DFT results

orthorhombic Cs₂Te (space group Pbcm)
functional: DFT-r2SCAN
volume per atom: 57.7 Å³/atom

trigonal Be₂Cu₂Eu₃P₄ (space group P3̄m1)
functional: DFT-r2SCAN
volume per atom: 18.3 Å³/atom

orthorhombic IrCs₂OCl₅ (space group Cmcm)
functional: r2SCAN+rVV10
volume per atom: 27.4 Å³/atom

KClF2 (space group P4/mmm)
functional: DFT-r2SCAN
volume per atom: 19.7 Å³/atom

CsHg5Cl11 (space group C2/m)
functional: r2SCAN+rVV10
volume per atom: 27.7 Å³/atom
measured: volume 28.81 Å³/atom (diffraction)

Hf(AsO4)Cl (space group C2/c)
functional: DFT-r2SCAN
volume per atom: 17.2 Å³/atom

Cr5CoB4 (space group P4/m)
functional: DFT-PBE
volume per atom: 8.8 Å³/atom

Ag2CrO4 (space group Pnma)
functional: DFT-r2SCAN
volume per atom: 13.7 Å³/atom
measured: volume 13.99 Å³/atom (diffraction)

triclinic KSi₂BS₆ (space group P1)
functional: DFT-r2SCAN
volume per atom: 21.0 Å³/atom

trigonal YPO₄·H₂O (space group P3₂)
functional: r2SCAN+rVV10
volume per atom: 9.7 Å³/atom

alpha-NiS (space group P6₃/mmc)
functional: DFT-r2SCAN
volume per atom: 14.0 Å³/atom
measured: volume 13.60 Å³/atom (diffraction)

triclinic Si₄H₉Cl₅ (space group P1)
functional: r2SCAN+D4
volume per atom: 19.1 Å³/atom

hexagonal BiCaTlF₆ (space group P6̄)
functional: DFT-HSE06
volume per atom: 14.8 Å³/atom

trigonal Be₆Li₂GeN₆ (space group P3̄1m)
functional: DFT-r2SCAN
volume per atom: 7.0 Å³/atom

hexagonal Ga₃NiZr₂ (space group P6₃/mmc)
functional: DFT-r2SCAN
volume per atom: 16.1 Å³/atom

Cs6PtI (space group Fm-3m)
functional: DFT-r2SCAN
volume per atom: 94.2 Å³/atom

TaV3B8 (space group P6/mmm)
functional: DFT-r2SCAN
volume per atom: 8.1 Å³/atom

hexagonal NbCuS₂ (space group P6₃mc)
functional: DFT-PBE
volume per atom: 16.6 Å³/atom

tetragonal Fe₂CaO₄ (space group I4̄)
functional: r2SCAN+U
volume per atom: 15.2 Å³/atom

orthorhombic TlLiTe (space group Pnma)
functional: r2SCAN+rVV10
volume per atom: 27.1 Å³/atom

hexagonal EuB₂O₃F₂ (space group P6₃cm)
functional: DFT-r2SCAN
volume per atom: 9.9 Å³/atom

monoclinic TiCr₂O₅ (space group Cc)
functional: r2SCAN+U
volume per atom: 10.2 Å³/atom

CsKTe (space group P4/nmm)
functional: DFT-PBE
volume per atom: 48.8 Å³/atom

rock-salt AgCl (space group Fm-3m)
functional: r2SCAN+rVV10
volume per atom: 20.8 Å³/atom
measured: volume 21.33 Å³/atom (diffraction)

rhombohedral ZnMo₆WV₂ (space group R3̄m)
functional: DFT-PBE
volume per atom: 15.2 Å³/atom

hexagonal TiZrBa₂S₆ (space group P6₃mc)
functional: r2SCAN+rVV10
volume per atom: 24.1 Å³/atom

hexagonal GaPtZr (space group P6̄2c)
functional: DFT-PBE
volume per atom: 17.8 Å³/atom

hexagonal CuMn₃Y₂ (space group P6₃/mmc)
functional: r2SCAN+rVV10
volume per atom: 18.7 Å³/atom

triclinic Ni₃Si₈O₁₉ (space group P1)
functional: r2SCAN+U
volume per atom: 14.4 Å³/atom

Li7Si3 (space group C2/m)
functional: DFT-PBE
volume per atom: 14.9 Å³/atom

rhombohedral AlMg₃YYb₃ (space group R3̄m)
functional: DFT-r2SCAN
volume per atom: 26.9 Å³/atom

K2CuFeF6 (space group Fm-3m)
functional: DFT-r2SCAN
volume per atom: 13.7 Å³/atom